First-principles data

PBEsol run on AlScLa2O6 [No. 87] finished: volume per atom = 12 Å³/atom
PET-OMat-S (machine-learned potential) run on NbTa3C3 [No. 8] finished: volume per atom = 13 Å³/atom
r2SCAN+rVV10 run on VSn2SSe5 [Cm] finished: volume per atom = 24 Å³/atom
PBEsol run on HfGeSi2O8 [No. 21] finished: volume per atom = 10 Å³/atom
SevenNet-l3i5 (machine-learned potential) run on GeHf2O6 [C222] finished: volume per atom = 22 Å³/atom
MACE-MPA-0 (machine-learned potential) run on Li5NCl2 [P2/m] finished: volume per atom = 14 Å³/atom
SevenNet-l3i5 (machine-learned potential) run on GaAlIn4PAs5 [No. 8] finished: volume per atom = 27 Å³/atom
r2SCAN run on CsI3 [No. 62] finished: volume per atom = 50 Å³/atom [observed: volume 47.45 Å³/atom (diffraction)]
GFN1-xTB (tight binding) run on Si3Ge [No. 115] finished: volume per atom = 23 Å³/atom
LDA run on Fe3NiB2 [Fmm2] finished: volume per atom = 8 Å³/atom
PBE run on α-FeNaO2 (remark: not the ground state) finished: volume per atom = 11 Å³/atom [observed: FeNaO2 (Pna21): volume 13.60 Å³/atom (diffraction)]
PET-MAD-S 1.6 (machine-learned potential) run on Zn2HfBa [No. 123] finished: volume per atom = 24 Å³/atom
PBEsol run on tetragonal MoO2 finished: volume per atom = 11 Å³/atom [observed: volume 11.02 Å³/atom (diffraction)]
PBEsol run on SiSn [No. 8] finished: volume per atom = 27 Å³/atom
MACE-MPA-0 (machine-learned potential) run on In4PAs3 [No. 6] finished: volume per atom = 29 Å³/atom
PBEsol run on MgGeO2 [No. 6] finished: volume per atom = 14 Å³/atom
SevenNet-0 (machine-learned potential) run on CoMoSi [No. 216] finished: volume per atom = 14 Å³/atom
r2SCAN+D3(BJ) run on TiCl4 [C2/c] finished: volume per atom = 24 Å³/atom [observed: TiCl4 (P21/c): volume 29.62 Å³/atom (150 K, diffraction)]
PBE+D3(BJ) run on Bi2Sb2SeTe5 [No. 6] finished: volume per atom = 32 Å³/atom
MACE-MPA-0 (machine-learned potential) run on PbSn3Cs4Cl12 [No. 229] finished: volume per atom = 36 Å³/atom
PBE run on CaF2-type CoSi2 finished: volume per atom = 13 Å³/atom [observed: volume 12.87 Å³/atom (diffraction)]
r2SCAN run on Cd5Mg [No. 189] finished: volume per atom = 21 Å³/atom
PBEsol run on Ta2AsPO10 [No. 5] finished: volume per atom = 13 Å³/atom
rigid-ion Morse (force field) run on ZnMgSi2O6 [No. 8] finished: volume per atom = 10 Å³/atom
PET-OMAD-S (machine-learned potential) run on BiP [No. 160] finished: volume per atom = 25 Å³/atom
LDA run on NiFeB2 [No. 26] finished: volume per atom = 7 Å³/atom
PBE run on chalcopyrite CuInSe2 [I-42d] finished: volume per atom = 25 Å³/atom [observed: volume 24.29 Å³/atom (diffraction)]
LDA run on zincblende GaSb finished: volume per atom = 28 Å³/atom
PBE run on CdRb2I2Cl2 [No. 139] finished: volume per atom = 39 Å³/atom
SevenNet-l3i5 (machine-learned potential) run on Al3CuNi [No. 164] finished: volume per atom = 14 Å³/atom
PET-OMat-S (machine-learned potential) run on LiSbS2 [C2/c] finished: volume per atom = 22 Å³/atom
MACE-MPA-0+D3(BJ) (machine-learned potential) run on BiSb3Te6 [No. 8] finished: volume per atom = 32 Å³/atom